C7H8Cl3N4ORe (P-1): theory against experiment

### Volume
| source | value | notes |
|---|---|---|
| r²SCAN+rVV10 | 11.81 Å³/atom | calculated |
| lab | 12.35 Å³/atom | 293 K, diffraction |